* rhombohedral Co3RuGeSi3 (No. 146), Fe_{Ru}, on 1 of 4 sublattice sites: PBE substitution energy E_sub 0.2 eV
* AlWRu (P3m1), (11-20) surface, 5.7 Å film: PBE avg. NN distance rNN 2.544 Å, film thickness t from the outermost nuclear positions 4.283 Å, closest atom–atom distance 2.521 Å
* alpha-germanium selenide, nanosheet, layer number N = 1: LDA CBM depth below vacuum 3.6 eV [expt.: GeSe (Pnma): electron affinity = 4.27 eV (ionisation energy less the band gap)]
* rhombohedral Sn4As3 (No. 166): optB88-vdW near-Fermi-level density of states (DOS, window half-width ≈ 0.4 eV) 0.313 states/eV per atom